Computed values

According to DFT (PBE), rhombohedral intermetallic VAl<sub>5</sub> (R-3c, rhombohedral) (ε<sub>biax</sub> = +1% in the (0001) plane) has a volume of 15.6 Å³ per atom.

At the DFT (PBEsol) level, monoclinic GaIn<sub>2</sub>PAs<sub>2</sub> (Cm, monoclinic) shows a volume of 25.3 Å³ per atom.

At the DFT (PBE) level, orthorhombic Ga<sub>2</sub>InAs<sub>2</sub>Sb (Imm2, orthorhombic) shows an energy of formation of -0.23 eV per atom.

At the DFT (PBEsol) level, orthorhombic ordered Ge<sub>0.25</sub>Si<sub>0.75</sub> (Fmm2, orthorhombic) shows a lattice constant a of 3.884 Å, a lattice constant b of 9.452 Å, a lattice constant c of 9.566 Å, a density of 2.967 g/cm³, a mean distance to the nearest neighbour of 2.365 Å and a shortest distance from Ge to its first shell of neighbours of 2.387 Å.

At the DFT (PBE) level, GeSi5N8 (R-3m) (at 6 GPa) shows a volume of 8.6 Å³ per atom.

At the PET-MAD-S 1.6+D3(BJ) (machine-learned potential) level, WSSe (Pm) shows a volume of 19.3 Å³ per atom.

According to DFT (PBEsol), tetragonal zirconium(IV) oxide (ε<sub>biax</sub> = -2% in the (110) plane) has a lattice constant a of 3.566 Å, a lattice constant c of 5.072 Å, a density of 6.346 g/cm³, a mean distance to the nearest neighbour of 2.078 Å, a shortest distance from Zr to its first shell of neighbours of 2.078 Å and a longest distance from Zr to its first shell of neighbours of 2.078 Å. Experiment gives unstrained ZrO2 (P42/nmc) a = 3.596, c = 5.177 Å (diffraction). Experiment gives unstrained ZrO2 (tetragonal, P42/nmc) a density of 6.1 g/cm³ (theoretical density).

According to r2SCAN meta-GGA, trigonal barium silicide (P-3m1, trigonal) (ε<sub>biax</sub> = -4.5% in the (0001) plane) has a density of states within about 0.2 eV of the Fermi level of 0.247 states/eV per atom, a mean Fermi velocity of 5.781 10⁵ m/s, an energy relative to the unstrained cell of 50.00 meV/atom and a mean in-plane stress, positive in tension of -7.400 GPa.

According to DFT (PBE), a 2D sheet of tungsten(IV) sulfide (WS<sub>2</sub>) (biaxial in-plane strain ε = +1.5%) has an electron affinity of 4.16 eV.

At the PBE+D4+U level, zinc-blende ZnO shows a calculated band gap of 1.40 eV. In experiments on ZnO (F-43m), the band gap is 3.27 eV (zinc blende).

At the HSE06@PBE level, trigonal ordered Ga<sub>0.5</sub>Al<sub>0.5</sub>As (P3m1, trigonal) shows a calculated smallest direct gap of 1.453 eV.

At the DFT-LDA level, hexagonal intermetallic HfNb<sub>3</sub> (P-6m2, hexagonal) shows a density of states within about 0.2 eV of the Fermi level of 1.313 states/eV per atom and a mean Fermi velocity of 3.891 10⁵ m/s.

At the LDA+U level, trigonal magnesium tin oxide MgSn<sub>2</sub>O<sub>3</sub> (P3m1, trigonal) (remark: doubtful: the gap is so narrow that the bands may be inverted) shows a mean electron mass of 0.43 electron masses.

According to PET-OMat-S (machine-learned potential), monoclinic tin silicide SnSi<sub>11</sub> (Cm, monoclinic) has a lowest optical phonon at the zone centre (negative if imaginary) of 68.94 cm⁻¹.

According to DFT (PBE), rhombohedral lithium scandium tetrafluoride (LiScF<sub>4</sub>) (R-3m, rhombohedral) has a shear modulus (Hill average) of 33.48 GPa, a Young's modulus (Hill average) of 86.61 GPa, an elastic constant C11 of 146.2 GPa, an elastic constant C12 of 59.64 GPa and an elastic constant C13 of 42.56 GPa.

At the PBE+D3(BJ) level, orthorhombic InB<sub>5</sub>P<sub>6</sub> (Amm2, orthorhombic) shows a density of 2.913 g/cm³, a mean distance to the nearest neighbour of 1.897 Å, a lattice constant a of 6.849 Å, a lattice constant b of 3.295 Å, a lattice constant c of 17.92 Å and a mean distance from the In site to its 3 nearest neighbours of 2.283 Å.

At the DFT (PBE) level, Mg8Fe4B (Fd-3m) shows a lattice constant a of 12.17 Å.

At the DFT (PBEsol) level, monoclinic ordered Ga<sub>0.875</sub>Al<sub>0.125</sub>P<sub>0.75</sub>Sb<sub>0.25</sub> (Pm, monoclinic) (ε<sub>biax</sub> = -3% in the (001) plane) shows a lattice constant a of 9.174 Å, a lattice constant b of 3.832 Å, a lattice constant c of 9.678 Å, a density of 4.615 g/cm³, a mean distance to the nearest neighbour of 2.359 Å and a shortest distance from Al to its first shell of neighbours of 2.299 Å.

According to rigid-ion Morse (force field), 2H-copper aluminum dioxide has a volume of 9.8 Å³ per atom. In experiments on it, the volume is 9.99 Å³/atom (diffraction).

At the r2SCAN meta-GGA level, orthorhombic manganese zinc chromium oxide Mn<sub>3</sub>ZnCr<sub>8</sub>O<sub>16</sub> (C222, orthorhombic) shows a largest spin moment on one atom of 4.450 μB.

According to r2SCAN meta-GGA, tetragonal cesium rubidium tantalum oxide Cs<sub>2</sub>RbTaO<sub>8</sub> (I-42m, tetragonal) has an elastic constant C33 of 44.73 GPa and an elastic constant C44 of 9.60 GPa.

At the SevenNet-l3i5 (machine-learned potential) level, rhombohedral CdPO<sub>3</sub> (R3, rhombohedral) (+2.4% [0001] uniaxial strain) shows a volume of 18.2 Å³ per atom.

At the PBE+D3(BJ) level, Sn3PtS6Se2 (Cm) (at 3 GPa) shows a mean electron mass of 0.40 electron masses.

According to r2SCAN meta-GGA, tetragonal lanthanum lutetium aluminum oxide LaLuAl<sub>2</sub>O<sub>6</sub> (P4/mmm, tetragonal) (at 10 GPa) has a mean electron mass of 0.50 electron masses.